At the PBEsol level, InAlS3 (R3c) shows an atomic volume of 19.2 Å^3/atom.
When Pt2Si (I4/mmm) is measured, the volume is 15.49 Å³/atom (diffraction). According to WC, Pt2Si (Pnma) has an atomic volume of 14.6 Å^3/atom.
At the TPSS level, Cr3Si-type triniobium aluminide shows an atomic volume of 17.3 Å^3/atom.
At the PBEsol level, WNbO4 (Cmmm) shows an atomic volume of 11.3 Å^3/atom.
At the MACE-MPA-0+D3(BJ) (machine-learned potential) level, BaPbHf2O6 (P4/mmm) shows an atomic volume of 14.4 Å^3/atom.
In experiments on Os (P63/mmc), the volume is 13.99 Å³/atom (diffraction). According to r2SCAN, Os (P63/mmc) has an atomic volume of 14.0 Å^3/atom.
In experiments on SiO2 (P41212), the volume is 14.35 Å³/atom (diffraction). According to PET-OMat-S (machine-learned potential), low cristobalite (silica) has an atomic volume of 15.3 Å^3/atom.
At the MACE-MPA-0 (machine-learned potential) level, GeMgO6SiZn (R3) shows an atomic volume of 9.7 Å^3/atom.
According to LAK, ordered GaSb0.75P0.25 (P-43m) has an atomic volume of 28.1 Å^3/atom.
Measurements on TiO2 (P42/mnm) find a volume of 10.39 Å³/atom (diffraction). At the MACE-MPA-0 (machine-learned potential) level, titanium dioxide (I4/mmm) shows an atomic volume of 12.3 Å^3/atom.
According to r2SCAN, Mg5S2Se3TeZn (Pm) has an atomic volume of 25.4 Å^3/atom.
At the SevenNet-0 (machine-learned potential) level, AgCuCl2 (P3m1) shows an atomic volume of 23.0 Å^3/atom.
When Al (Fm-3m) is measured, the volume is 16.60 Å³/atom (diffraction). At the SevenNet-0 (machine-learned potential) level, hcp aluminum (P6_3/mmc) shows an atomic volume of 16.5 Å^3/atom.
At the PBEsol level, PtCu5 (Cmmm) shows an atomic volume of 12.0 Å^3/atom.
According to LDA, AlB2N4Sc (P3m1) has an atomic volume of 8.7 Å^3/atom.
According to MACE-MPA-0 (machine-learned potential), chromium telluride (Cr3Te) (Fm-3m) has an atomic volume of 13.5 Å^3/atom.
When Ni (Fm-3m) is measured, the volume is 10.94 Å³/atom (diffraction). At the PBE level, Ni (Fm-3m) shows an atomic volume of 10.9 Å^3/atom.
Experimentally, PbS (Fm-3m) has a volume of 25.86 Å³/atom (120 K, diffraction). At the PBEsol level, B1 lead sulfide shows an atomic volume of 25.7 Å^3/atom.
According to r2SCAN+D4, RbO3Br (R3m) has an atomic volume of 17.6 Å^3/atom.
At the PBEsol level, Ga4RbSe4Te4Tl3 (C222) shows an atomic volume of 28.2 Å^3/atom.
According to PET-MAD-S 1.6 (machine-learned potential), CGe2Si2Sn (Imm2) has an atomic volume of 19.1 Å^3/atom.
According to PBEsol, RhCo4 intermetallic (Immm) has an atomic volume of 11.2 Å^3/atom.
At the MACE-MPA-0 (machine-learned potential) level, Ta2HfNbCo6Ga2 (P3m1) shows an atomic volume of 13.5 Å^3/atom.
At the rev-vdW-DF2 level, ordered WS0.25Se1.75 (Cm) shows an atomic volume of 20.3 Å^3/atom.
At the WC level, ordered InSb0.5P0.5 (P3m1) shows an atomic volume of 30.2 Å^3/atom.
Experiment gives PtTe (R-3m) a volume of 22.65 Å³/atom (diffraction). At the PET-MAD-S 1.6 (machine-learned potential) level, platinum telluride (PtTe) (R-3m) shows an atomic volume of 23.6 Å^3/atom.
At the PET-MAD-S 1.6 (machine-learned potential) level, cesium palladium platinum sulfide (Cs2PdPt2S4) (C2/m) shows an atomic volume of 27.4 Å^3/atom.
At the PBE+D3(BJ) level, BiS2Sb3Se2Te2 (Cm) shows an atomic volume of 28.1 Å^3/atom.
At the PET-MAD-S 1.6 (machine-learned potential) level, Al2Bi2Ga2PSb (C2) shows an atomic volume of 28.0 Å^3/atom.
At the SevenNet-0 (machine-learned potential) level, BrInO3Sn (Pmmm) shows an atomic volume of 16.6 Å^3/atom.
As measured, ZnWO4 (P2/c) has a volume of 11.07 Å³/atom (293 K, diffraction). At the PET-MAD-S 1.6 (machine-learned potential) level, ZnWO4 (P2/c) shows an atomic volume of 10.9 Å^3/atom.
As measured, CaSnO3 (Pm-3m) has a volume of 12.28 Å³/atom (diffraction). At the LDA level, cubic perovskite calcium stannate shows an atomic volume of 12.6 Å^3/atom.